First-principles data

GW (G0W0@PBE) predicts that Sr2OSe (R-3m) has a theoretical E_g of 3.48 eV.

HSE06@PBE gives Zr2LaNaO6 (#8) a theoretical E_g of 5.41 eV.

HSEsol gives Cd5S3Se2 (#160) (biaxially strained by +3% in the (0001) plane, cell otherwise fixed) a theoretical E_g of 1.50 eV.

PBEsol gives Pd3PtSiGe3 (#6) (+2% (001) biaxial strain) a theoretical E_g of 0.00 eV.

HSE06@PBE gives SnHfGe2O8 (#82) (-1.6% axial strain in the [001] direction) a theoretical E_g of 4.28 eV.

PBEsol gives ZnMgO2 (#160) (biaxially strained by +2.4% in the (0001) plane, cell otherwise fixed) a theoretical E_g of 1.32 eV. Experimentally, Mg0.5Zn0.5O (alloy) has a band gap of 4.5 eV (film, metastable solid solution).

PBE predicts that Mo4W3 (#69) (biaxially strained by +1.6% in the (001) plane, cell otherwise fixed) has a theoretical E_g of 0.00 eV.

HSE06 predicts that ZnSnO2 (#36) has a theoretical E_g of 1.59 eV.

rev-vdW-DF2 gives Ge2VSbSe5 (#156) a theoretical E_g of 0.00 eV.

PBEsol predicts that PdNa2C2 (#164) (under an applied pressure of 5 GPa) has a theoretical E_g of 0.60 eV. Measurements on PdNa2C2 (P-3m1) at ambient pressure find a smallest direct gap of 2.09 eV (powder, diffuse reflectance).

PBEsol+D3 predicts that BeZnO2 (Pmn21) (-3% biaxial strain in the (001) plane) has a theoretical E_g of 2.21 eV.

PBEsol gives AgLi2HF2 (#164) (-0.75% (0001) biaxial strain) a theoretical E_g of 0.00 eV.

HSE06@PBE predicts that Pb3W2O9 (R-3c) has a theoretical E_g of 4.12 eV.

HSE06 gives Al6N5P (Cm) (on the lattice of Ga6N5P) a theoretical E_g of 1.26 eV.

PBE0@PBE predicts that Ge4SSe2Te (#6) has a theoretical E_g of 1.75 eV.

PBEsol predicts that Al2CoCu (P4/mmm) (+2.4% uniaxial strain along [110]) has a theoretical E_g of 0.00 eV.

HSE06 gives a sheet of SnSe a theoretical E_g of 1.19 eV.

PBE0 gives rock-salt SrSe (biaxially strained by +3% in the (001) plane, cell otherwise fixed) a theoretical E_g of 4.25 eV. As measured, unstrained SrSe (NaCl type, Fm-3m) has a band gap of 3.81 eV (single crystal, 2 K, indirect, X conduction band to Gamma valence band).

HSE06@PBE predicts that cubic HfSrO3 (#221) has a theoretical E_g of 5.51 eV. As measured, it has a band gap of 6.1 eV (cubic perovskite).

rVV10 predicts that MoS3 (#11) has a theoretical E_g of 0.33 eV.

PBE gives MnSnBi (Fmmm) (-1.5% biaxial strain in the (010) plane) a theoretical E_g of 0.00 eV.

rev-vdW-DF2 predicts that WP (#109) has a theoretical E_g of 0.00 eV. In experiments on WP (B31, Pnma), the band gap is 0 eV (a metal, no gap).

LDA gives ZrSSe (#156) a theoretical E_g of 0.26 eV. When ZrSSe (alloy, P-3m1) is measured, the band gap is 1.32 eV (optical absorption).

GW (G0W0@PBE) predicts that SnZrSr2O6 (#123) (under an applied pressure of 6 GPa) has a theoretical E_g of 4.45 eV.

PBE predicts that Al2GaInSe6 (#146) (+1.2% (0001) biaxial strain) has a theoretical E_g of 0.00 eV.

PBE gives Ni4TbSi (#65) (-1% (001) biaxial strain) a theoretical E_g of 0.00 eV.

HSE06 gives Sc2Ge2Te5 (P-3m1) a theoretical E_g of 1.03 eV.

PBE predicts that Hf2ZrTiO8 (Cmm2) (-3% uniaxial strain along [100]) has a theoretical E_g of 2.53 eV.

PBEsol predicts that AlGa2In2N5 (#44) (biaxially strained by +2% in the (001) plane, cell otherwise fixed) has a theoretical E_g of 0.72 eV.

r²SCAN predicts that fluorite TiO2 (#225) has a theoretical E_g of 1.50 eV. When TiO2 (anatase, I41/amd) is measured, the band gap is 3.2 eV.

optB88-vdW gives AlGa3O6 (#8) a theoretical E_g of 2.77 eV. Experimentally, Al0.5Ga1.5O3 (alloy, monoclinic beta, C2/m) has a band gap of 5.15 eV (film, XPS energy loss onset).

HSE06@PBE predicts that MgS (P3m1) has a theoretical E_g of 4.35 eV.